First-principles data

In experiments on unstrained BaZrO3 (cubic, Pm-3m), the density is 6.26 g/cm³ (theoretical density). Within DFT-PBE, cubic barium zirconate (Pm-3m, #221) ((110)-plane biaxial strain: -1.6%) is found to have a density ρ of 6.173 g cm⁻³, a mean nearest-neighbour distance of 2.268 Å, a smallest first-neighbour distance of barium of 2.947 Å, a first-shell Ba bond distance (max.) of 3.028 Å and an ε_⊥ (normal to the (110) plane) of 1.079 %. tetragonal AgBa2O6V2 (I4/mmm, #139) was studied in PBE+U, where its largest local spin magnetic moment μ_spin equals 2.020 Bohr magnetons. Within LAK, rhombohedral TiW4 (R-3m, #166) (remark: doubtful: it includes the strain energy of another functional's geometry) is found to have an enthalpy of formation of -0.04 eV per atom. TiRuO3 (R3c) (at 7.5 GPa) was studied in PET-MAD-S 1.6 (machine-learned potential) (remark: doubtful: it relaxed to a cell whose proportions differ from the given one's by over 8%), where its V/N equals 10.0 A^3/atom. In the lab, Cs3As (P63cm) at ambient pressure shows a volume of 46.77 Å³/atom (293 K, diffraction). cubic cesium arsenide (Cs3As) (Fm-3m, #225) (pressurized to 2 GPa) was studied in DFT (LDA), where its V/N equals 34.6 A^3/atom. Within PBE+D2, rhombohedral ordered MnSe0.5Te0.5 (R3m, #160) (remark: not the ground state; doubtful: it includes the strain energy of another functional's geometry) is found to have an enthalpy of formation of -0.06 eV per atom. MgSO4 (Cmcm) (-1% biaxial strain in the (001) plane) was studied in HSE06@PBE, where its calculated bandgap energy equals 7.99 eV. Measurements on AlAs (F-43m) find a smallest direct gap of 3.1 eV (300 K, at Gamma). Within GW (G0W0 from PBE), WZ aluminum arsenide is found to have a calculated lowest direct bandgap of 2.586 eV. In the lab, Al0.5Ga0.5N (alloy, P63mc) shows an electronic permittivity of 4.4 (film, in the basal plane, infrared ellipsometry). tetragonal ordered Al0.5Ga0.5N (P4/mmm, #123) (+1% uniaxial deformation along [110]) was studied in DFT (r2SCAN), where its wavenumber of the lowest-lying optical phonon at the Brillouin zone centre (negative if imaginary) equals 219.3 cm^-1 and its relative permittivity ε_r (electronic contribution, averaged over directions) equals 5.926. cubic perovskite CsCaCl3 (Pm-3m) (+1.5% biaxial strain in the (110) plane) was studied in HSEsol, where its calculated lowest direct bandgap equals 6.593 eV. Within PW91, CuPt-ordered Ga0.5Al0.5As ((0001)-plane biaxial strain: -1%) is found to have an E(ε) − E(0) of 2.344 meV per atom and a mean in-plane stress (negative in compression) of -1.558 GPa. Within r2SCAN+D3(BJ), rhombohedral GaInO6Sc2 (R3, #146) (+3% uniaxial deformation along [1-100]) (remark: doubtful) is found to have a m_h* (harmonic average over directions) of 2.006 mₑ.